PbFe2V2O8F2 (C2/m): calculated and measured properties

Volume. Calculations give 13.34 Å³/atom with r²SCAN+U. Experiment gives 13.29 Å³/atom (diffraction).